[HSE06 hybrid DFT] Ruddlesden-Popper Ba2SnO4, [110] axis strained uniaxially by -1%: computed lowest direct bandgap = 4.801 eV, median energy of optical excitations = 10.59 eV, strain energy = 0.921 meV atom⁻¹, uniaxial stress (tension positive) = -1.621 GPa
[HSE06 hybrid DFT] monoclinic Ge2Cd2S3Te (space group Cm): computed lowest direct bandgap = 1.069 eV
[WC] CuAgCdGeSe2Te2 (space group P1), -2% uniaxial strain along [010] (remark: doubtful: the gap is so narrow that the bands may be crossed or inverted): computed lowest direct bandgap = 0.071 eV
[r2SCAN meta-GGA] tetragonal Mg2SnS4 (space group I-42m), biaxial ε_∥ = +3.6%, (100) plane: computed lowest direct bandgap = 2.875 eV; vs experimental value: unstrained Mg2SnS4 (orthorhombic, Pnma): band gap = 2.05 eV (approximate)
[HLE16] C4H7BrAtNS2 (space group Cc): computed lowest direct bandgap = 2.525 eV
[HSE06+D3] monoclinic Al2GaS3 (space group C2/m): computed lowest direct bandgap = 2.808 eV
[HSE06 hybrid DFT] tetragonal Ca3BiClBr2 (space group P4/mmm): computed lowest direct bandgap = 2.500 eV, hole effective mass (harmonic mean over directions) = 0.345 m_e
[HSE06 hybrid DFT] rhombohedral Mg2AlBiO6 (space group R3), biaxial ε_∥ = -0.8%, (0001) plane: computed lowest direct bandgap = 3.387 eV, strain energy = 1.850 meV atom⁻¹, average in-plane stress (σ_xx + σ_yy)/2 (tensile > 0) = -3.171 GPa
[r2SCAN meta-GGA] tetragonal Li2SrGeSe4 (space group I-42m), at p = 1 GPa: computed lowest direct bandgap = 1.651 eV
[DD-PBE0] rhombohedral HfTiFe3As2 (space group R3m): computed lowest direct bandgap = 1.002 eV, median energy of optical excitations = 2.627 eV
[DD-r²SCANH] La2MoWN6 (space group R3): computed lowest direct bandgap = 2.114 eV, median energy of optical excitations = 4.487 eV
[vdW-DF3-opt2] C6H4F8N2O6 (space group P-1), -1.5% uniaxial strain along [100], other dimensions held: computed lowest direct bandgap = 4.317 eV
[evGW@r²SCAN] trigonal Pb3SrTa2O9 (space group P-3m1): computed lowest direct bandgap = 3.660 eV
[HSE06+D3(BJ)] monoclinic C10H4Br2N4S4 (space group P2_1/c): computed lowest direct bandgap = 1.832 eV
[SCAN+rVV10] monoclinic C18H12 (space group C2/c), at p = 1 GPa: computed lowest direct bandgap = 2.602 eV; vs experimental value: C18H12 (C2/c) at ambient pressure: optical gap = 3.3 eV (20 K, transmission EELS)
[GW (G0W0@HSE06)] tetragonal Cd2Mg3Se5 (space group I-4m2): computed lowest direct bandgap = 3.011 eV